DFT results

r²SCAN+rVV10 run on Sc3Hf3MnSe2 (P-62m) finished: formation enthalpy = -0.73 eV atom⁻¹
GGA-PBEsol run on GdCo9Si2 (I4_1/amd), Ni-on-Co substitution (Ni_Co) (12-fold site), site fraction 1/18 finished: DOS near E_F (about ±0.4 eV) = 1.204 states/eV per atom, spin polarisation near the Fermi level = -33.55 %, net spin magnetization integrated over the cell = 30.24 μB, largest local magnetic moment (spin contribution) = 6.859 μB
r²SCAN run on Hf2Zr7 (P-62m), (10-10) face, 22.4 Å slab finished: surface energy σ = 1.83 J/m2
HSE run on Pb4SnSe4Te (Cm), (010) surface, 4.3 Å film finished: theoretical direct band gap = 1.865 eV; vs experiment: bulk Pb4SnSe4Te (alloy, Fm-3m): band gap 0.14 eV (300 K, handbook value)